Formula  Symmetry  Case  Method  Result  expt.
Co3Cu  Imm2  -  r2SCAN  density of states within about 0.4 eV of the Fermi level 0.791 states/eV per atom; spin polarisation near the Fermi level -65.67 %; largest spin moment on one atom 1.863 μB  -
InSb2Se  -  sheet, two layers, turned 180°, Sb over Se  r2SCAN+D3(BJ)  density of states within about 0.2 eV of the Fermi level 0.402 states/eV per atom  -
MnCo2Sn  P4/mmm  -  PBEsol  energy of formation -0.03 eV/atom  MnCo2Sn (Fm-3m): formation enthalpy = -62.5 kJ/mol (give or take 0.029, at 298 K, by direct synthesis calorimetry)
CuHg2GaS4  I-42m  -  r2SCAN  density 6.222 g/cm³; mean distance to the nearest neighbour 2.372 Å; lattice constant a 5.546 Å; lattice constant c 11.50 Å; mean distance from S to its 4 nearest neighbours 2.437 Å  -
Ba2Ir3Pt  R-3m  -  LDA (VWN)  density of states within about 0.4 eV of the Fermi level 0.844 states/eV per atom  -
Fe2Ni5Pd5  Pmma  2 + 2 superlattice  PBEsol  volume 12.4 Å³/atom  -
CeIrSi  I4_1md  -  TM  volume 19.8 Å³/atom  CeIrSi (P213): volume = 20.75 Å³/atom (diffraction)
Mn2FeCo  Amm2  1 + 1 superlattice  MEAM (force field)  highest zone-centre vibration of the computed cell 277.8 cm⁻¹  -